Calculated properties

Within r2SCAN+D3, rock-salt BaO in Fm-3m is found to have an incompressibility of 78 GPa. Experiment gives BaO (Fm-3m) a bulk modulus of 75.4 GPa.
Within rev-vdW-DF2, KAg2SbS3 in P-1 is found to have a lattice parameter a of 6.734 Å, a b of 9.435 Å, a unit-cell edge length c of 10.812 Å, an α of 90.27 degrees, a unit cell parameter beta of 93.31 degrees and an angle between the a and b axes of 90.98 degrees.
Within QSGW with the vertex, rock salt RbBr in Fm-3m (on the r2SCAN+rVV10 structure) is found to have a calculated energy gap of 7.6 eV. Experiment gives it a band gap of 7.51 eV (NaCl structure).
NaSc(SeO3)2 in Pnma was studied in DFT (PBEsol), where its calculated energy gap equals 3.8 eV. Measurements on it find an optical gap of 5.5 eV (298 K, UV-vis diffuse reflectance).
antifluorite K2Se was studied in AM05, where its lattice parameter a equals 7.687 Å. In the lab, it shows a = 7.692 Å (antifluorite).
Within r2SCAN-L, rutile MgF2 is found to have a lattice parameter a of 4.617 Å and a unit-cell edge length c of 3.042 Å. Measurements on MgF2 (P42/mnm) find a = 4.64, c = 3.06 Å (rutile).
Within vdW-DF-cx, B2 NiAl in Pm-3m is found to have an incompressibility of 170 GPa. As measured, it has a bulk modulus of 166 GPa.
calcite CaCO3 in R-3c was studied in r2SCANh, where its ΔHf equals -2.4 eV atom⁻¹. When it is measured, the formation enthalpy is -1206.9 kJ/mol (calcite, 298 K).
Within BLYP, CuV2S4 in Fd-3m is found to have a longitudinal velocity of sound of 5.71 km s⁻¹, a shear sound velocity of 2.98 km s⁻¹ and a Debye temperature (ΘD) of 378 K.
Within HSE06+D3, perovskite KMgF3 (remark: the highest of several) is found to have a LO(Γ) frequency of 576 1/cm.
magnetite (Fe3O4) was studied in rev-vdW-DF2, where its spin moment at the Fe site equals 3.36 μB. In the lab, it shows an ordered moment of 3.6 μB (single crystal, for Fe, 298 K, B (octahedral) site, possibly 1.2% Ti, room temperature uncertain).
Within PBE0, LiSn2As2 in R-3m is found to have a ΔHf of -0.2 eV atom⁻¹.